Calculated properties

[r2SCAN+rVV10] TiVSe4 in P2/m: calculated band-gap energy = 0.00 eV
[DFT-r2SCAN] Zr3GaC2 in P63/mmc, Cd in dilute solid solution: ΔH_sol(Cd) = 0.27 eV, enthalpy of dissolution per Cd atom at saturation = 0.36 eV, ΔV_rel(Cd) = 4.4 Å3
[DFT-r2SCAN] Tl2MgSnS4 in I-42m: ΔEf = -0.78 eV atom⁻¹
[G0W0 with spin-orbit coupling] K3NaSe2 in P21/m: calculated band-gap energy = 3.96 eV
[r2SCAN+rVV10] CrCd4Zn3Sn8Sb16 in I-4: shear modulus μ = 18 GPa, E = 47 GPa
[DFT-r2SCAN] Zr4Re2N in Fd-3m: shear modulus μ = 82 GPa, E = 216 GPa
[r2SCAN+rVV10] BaSnS2 in P21/c: atomic volume = 28.8 Å³ per atom; vs measured: volume = 28.57 Å³/atom (diffraction)
[DFT-r2SCAN] (101)-oriented YAlC surface in Cmcm: surface energy σ = 0.97 J/m²